{"formula": "Be2Si", "sg": "Fm-3m", "xc": "DFT (PBEsol)", "lattice constant a [Å]": 5.257, "density [g/cm³]": 2.108, "mean distance to the nearest neighbour [Å]": 2.276, "shortest distance from Si to its first shell of neighbours [Å]": 2.276, "longest distance from Si to its first shell of neighbours [Å]": 2.276}
{"formula": "sillimanite (Al2SiO5)", "sg": "Pnma", "case": "-3% biaxial strain in the (100) plane", "xc": "DFT (PBEsol)", "lattice constant a [Å]": 7.939, "lattice constant b [Å]": 5.616, "lattice constant c [Å]": 7.292, "density [g/cm³]": 3.310, "mean distance to the nearest neighbour [Å]": 1.671, "shortest distance from O to its first shell of neighbours [Å]": 1.583, "measured": "Al2SiO5 (Pnma): a = 7.675, b = 5.775, c = 7.486 Å (diffraction, on the paper's own axes); unstrained Al2SiO5 (sillimanite, Pnma): density = 3.23 g/cm³ (mineral specific gravity)"}
{"formula": "SnSi2O6", "sg": "C2", "case": "at 6 GPa", "xc": "DFT (PBE)", "lattice constant a [Å]": 8.813, "lattice constant b [Å]": 4.671, "lattice constant c [Å]": 5.583, "density [g/cm³]": 3.914, "mean distance to the nearest neighbour [Å]": 1.661, "shortest distance from Si to its first shell of neighbours [Å]": 1.618}
{"formula": "GeSi3C3Sn", "sg": "P3m1", "case": "-1% biaxial strain in the (0001) plane", "xc": "rev-vdW-DF2", "lattice constant a [Å]": 3.186, "lattice constant c [Å]": 25.48, "density [g/cm³]": 4.622, "mean distance to the nearest neighbour [Å]": 1.998, "shortest distance from Sn to its first shell of neighbours [Å]": 2.048, "longest distance from Sn to its first shell of neighbours [Å]": 2.265}
{"formula": "Bi2FeAlO6", "sg": "P4/mmm", "xc": "DFT (PBE)", "lattice constant a [Å]": 5.403, "lattice constant c [Å]": 3.775, "density [g/cm³]": 8.992, "mean distance to the nearest neighbour [Å]": 2.053}
{"formula": "GaAlO3", "sg": "Cm", "case": "at 6 GPa", "xc": "DFT (PBEsol)", "lattice constant a [Å]": 11.86, "lattice constant b [Å]": 2.956, "lattice constant c [Å]": 5.697, "density [g/cm³]": 4.958, "mean distance to the nearest neighbour [Å]": 1.813, "shortest distance from Ga to its first shell of neighbours [Å]": 1.805}
{"formula": "Ga5PAs4", "sg": "I-4", "case": "-0.75% biaxial strain in the (001) plane", "xc": "DFT (PBE)", "lattice constant a [Å]": 8.941, "lattice constant c [Å]": 5.733, "density [g/cm³]": 4.922, "mean distance to the nearest neighbour [Å]": 2.434, "shortest distance from As to its first shell of neighbours [Å]": 2.473, "longest distance from As to its first shell of neighbours [Å]": 2.481}
{"formula": "HfNbC2", "sg": "P4/mmm", "xc": "DFT (PBE)", "lattice constant a [Å]": 3.227, "lattice constant c [Å]": 4.553, "density [g/cm³]": 10.35, "mean distance to the nearest neighbour [Å]": 2.276, "shortest distance from C to its first shell of neighbours [Å]": 2.276, "longest distance from C to its first shell of neighbours [Å]": 2.282}
{"formula": "CuCrP2O7", "sg": "C2", "xc": "PBE+U", "lattice constant a [Å]": 6.701, "lattice constant b [Å]": 8.278, "lattice constant c [Å]": 4.564, "β of the conventional cell [°]": 104.0}
{"formula": "4H-SiC", "sg": "P63mc", "case": "+2.4% uniaxial strain along [1-100]", "xc": "DFT (PBEsol)", "lattice constant a [Å]": 3.135, "lattice constant c [Å]": 10.07, "density [g/cm³]": 3.151, "mean distance to the nearest neighbour [Å]": 1.895, "shortest distance from C to its first shell of neighbours [Å]": 1.894, "longest distance from C to its first shell of neighbours [Å]": 1.915, "measured": "unstrained SiC (4H, P63mc): a = 3.08 Å (may contain about 1 at% Al, X-ray diffraction), density = 3.22 g/cm³ (298 K, from lattice parameters)"}
{"formula": "CSi2O6", "sg": "C222", "case": "at 12 GPa", "xc": "DFT (PBE)", "lattice constant a [Å]": 4.749, "lattice constant c [Å]": 5.231, "density [g/cm³]": 2.728, "mean distance to the nearest neighbour [Å]": 1.471, "mean distance from the C site to its 4 nearest neighbours [Å]": 1.363}
{"formula": "MnFeCo3Ni3", "sg": "P4mm", "case": "-1% uniaxial strain along [110]", "xc": "DFT (PBEsol)", "lattice constant a [Å]": 3.464, "lattice constant c [Å]": 7.000, "density [g/cm³]": 9.166, "mean distance to the nearest neighbour [Å]": 2.435, "shortest distance from Ni to its first shell of neighbours [Å]": 2.439, "longest distance from Ni to its first shell of neighbours [Å]": 2.484}
{"formula": "ordered Sr0.5Ca0.5RuO3", "sg": "Imm2", "case": "+1.5% uniaxial strain along [100]", "xc": "r2SCAN meta-GGA", "lattice constant a [Å]": 5.579, "lattice constant b [Å]": 7.727, "lattice constant c [Å]": 5.536, "density [g/cm³]": 5.925, "mean distance to the nearest neighbour [Å]": 2.065, "shortest distance from Ru to its first shell of neighbours [Å]": 1.971}
{"formula": "ordered Hf0.25Zr0.5Ti0.25N", "sg": "C2/m", "case": "+2% uniaxial strain along [001]", "xc": "r2SCAN meta-GGA", "lattice constant a [Å]": 10.49, "lattice constant b [Å]": 3.162, "lattice constant c [Å]": 5.613, "density [g/cm³]": 8.426, "mean distance to the nearest neighbour [Å]": 2.221, "shortest distance from Hf to its first shell of neighbours [Å]": 2.217}
{"formula": "AgCrS2", "sg": "R3m", "case": "-1% uniaxial strain along [0001]", "xc": "r2SCAN meta-GGA", "lattice constant a [Å]": 3.540, "lattice constant c [Å]": 20.15, "density [g/cm³]": 5.101, "mean distance to the nearest neighbour [Å]": 2.405, "shortest distance from Cr to its first shell of neighbours [Å]": 2.388, "longest distance from Cr to its first shell of neighbours [Å]": 2.446, "measured": "unstrained AgCrS2 (rhombohedral, R3m): a = 3.498, c = 20.537 Å (300 K, hexagonal setting, neutron powder diffraction)"}
{"formula": "MgZnO2", "sg": "P3m1", "case": "-1% uniaxial strain along [0001]", "xc": "DFT (PBEsol)", "lattice constant a [Å]": 3.278, "lattice constant c [Å]": 5.079, "density [g/cm³]": 4.276, "mean distance to the nearest neighbour [Å]": 1.972, "shortest distance from O to its first shell of neighbours [Å]": 1.964, "longest distance from O to its first shell of neighbours [Å]": 1.987}
{"formula": "Sb2RuCoO6", "sg": "P4mm", "xc": "rev-vdW-DF2", "lattice constant a [Å]": 3.747, "lattice constant c [Å]": 9.156, "density [g/cm³]": 6.454, "mean distance to the nearest neighbour [Å]": 1.989, "shortest distance from Co to its first shell of neighbours [Å]": 1.872, "longest distance from Co to its first shell of neighbours [Å]": 2.029}
{"formula": "Ge3Si", "sg": "P-6m2", "xc": "DFT (PBEsol)", "lattice constant a [Å]": 3.960, "lattice constant c [Å]": 13.05, "density [g/cm³]": 4.609, "mean distance to the nearest neighbour [Å]": 2.416}
{"formula": "Hg2P3Cl", "sg": "C2/c", "case": "+1.6% uniaxial strain along [100]", "xc": "DFT (PBEsol)", "lattice constant a [Å]": 7.983, "lattice constant b [Å]": 8.741, "lattice constant c [Å]": 7.553, "density [g/cm³]": 6.749, "mean distance to the nearest neighbour [Å]": 2.418, "shortest distance from Hg to its first shell of neighbours [Å]": 2.460, "measured": "Hg2P3Cl (C2/c): a = 7.834, b = 8.844 Å (crystal structure refinement, on the paper's own axes)"}
{"formula": "t-Te", "xc": "PBE+D3(BJ)", "lattice constant a [Å]": 4.310, "lattice constant c [Å]": 5.975, "density [g/cm³]": 6.614, "mean distance to the nearest neighbour [Å]": 2.917, "shortest distance from Te to its first shell of neighbours [Å]": 2.917, "longest distance from Te to its first shell of neighbours [Å]": 2.917, "measured": "a = 4.457, c = 5.927 Å (A8 (Se type), hexagonal, 298 K), density = 6.24 g/cm³ (hexagonal-rhombohedral, metallic)"}
{"formula": "HfGeSi2O8", "sg": "Pm", "case": "-1.5% biaxial strain in the (010) plane", "xc": "DFT (PBEsol)", "lattice constant a [Å]": 4.319, "lattice constant b [Å]": 2.900, "lattice constant c [Å]": 8.791, "density [g/cm³]": 6.564, "mean distance to the nearest neighbour [Å]": 1.819, "shortest distance from Hf to its first shell of neighbours [Å]": 2.001}
{"formula": "Sc3TaO7", "sg": "C2221", "case": "+1% biaxial strain in the (001) plane", "xc": "DFT (PBE)", "lattice constant a [Å]": 7.378, "lattice constant b [Å]": 10.20, "lattice constant c [Å]": 7.095, "density [g/cm³]": 5.320, "mean distance to the nearest neighbour [Å]": 2.033, "shortest distance from Ta to its first shell of neighbours [Å]": 1.909}
{"formula": "TiTaNbN3", "sg": "C2", "xc": "r2SCAN meta-GGA", "lattice constant a [Å]": 5.311, "lattice constant b [Å]": 9.343, "lattice constant c [Å]": 3.059, "density [g/cm³]": 9.731, "mean distance to the nearest neighbour [Å]": 2.139}
{"formula": "HfFeSe", "sg": "F-43m", "case": "+2.4% uniaxial strain along [111]", "xc": "DFT (PBEsol)", "lattice constant a [Å]": 5.756, "density [g/cm³]": 10.92, "mean distance to the nearest neighbour [Å]": 2.475, "shortest distance from Se to its first shell of neighbours [Å]": 2.472, "longest distance from Se to its first shell of neighbours [Å]": 2.553, "mean transverse strain [%]": -0.748}
{"formula": "Rb3Co2ZnF9", "sg": "Cm", "xc": "PBE+U", "lattice constant a [Å]": 10.41, "lattice constant b [Å]": 6.002, "lattice constant c [Å]": 14.70, "β of the conventional cell [°]": 90.00}
{"formula": "ordered Sr0.25Ca0.75MnO3", "sg": "Pm", "xc": "PBE+U", "lattice constant a [Å]": 5.371, "lattice constant b [Å]": 7.612, "lattice constant c [Å]": 5.412, "β of the conventional cell [°]": 90.10}
{"formula": "PtNiCu3", "sg": "R3m", "case": "+3% biaxial strain in the (0001) plane", "xc": "DFT (PBEsol)", "lattice constant a [Å]": 2.688, "lattice constant c [Å]": 30.15, "density [g/cm³]": 11.74, "mean distance to the nearest neighbour [Å]": 2.502, "shortest distance from Pt to its first shell of neighbours [Å]": 2.611, "longest distance from Pt to its first shell of neighbours [Å]": 2.688}
{"formula": "La2ScTiO6", "sg": "P4/mmm", "case": "at 8 GPa", "xc": "DFT (PBE)", "lattice constant a [Å]": 3.961, "lattice constant c [Å]": 7.916, "density [g/cm³]": 6.240, "mean distance to the nearest neighbour [Å]": 2.127}
{"formula": "GeSi2O6", "sg": "C222", "xc": "DFT (PBE)", "lattice constant a [Å]": 5.162, "lattice constant b [Å]": 9.096, "lattice constant c [Å]": 5.693, "density [g/cm³]": 2.793, "mean distance to the nearest neighbour [Å]": 1.636, "shortest distance from Ge to its first shell of neighbours [Å]": 1.744}
{"formula": "TiNbSiGe", "sg": "Pmm2", "xc": "r2SCAN meta-GGA", "lattice constant a [Å]": 3.585, "lattice constant b [Å]": 7.581, "lattice constant c [Å]": 4.658, "density [g/cm³]": 6.334, "mean distance to the nearest neighbour [Å]": 2.603, "shortest distance from Nb to its first shell of neighbours [Å]": 2.572}
{"formula": "PbSi5", "sg": "P3m1", "case": "-2.4% uniaxial strain along [0001]", "xc": "DFT (PBEsol)", "lattice constant a [Å]": 4.011, "lattice constant c [Å]": 9.650, "density [g/cm³]": 4.293, "mean distance to the nearest neighbour [Å]": 2.375, "shortest distance from Si to its first shell of neighbours [Å]": 2.311, "longest distance from Si to its first shell of neighbours [Å]": 2.612}
{"formula": "ordered CsBa1.5Sr1.5", "sg": "R3m", "xc": "DFT (PBE)", "lattice constant a [Å]": 7.235, "lattice constant c [Å]": 35.48, "density [g/cm³]": 2.913, "mean distance to the nearest neighbour [Å]": 4.412, "shortest distance from Cs to its first shell of neighbours [Å]": 4.400, "longest distance from Cs to its first shell of neighbours [Å]": 4.474}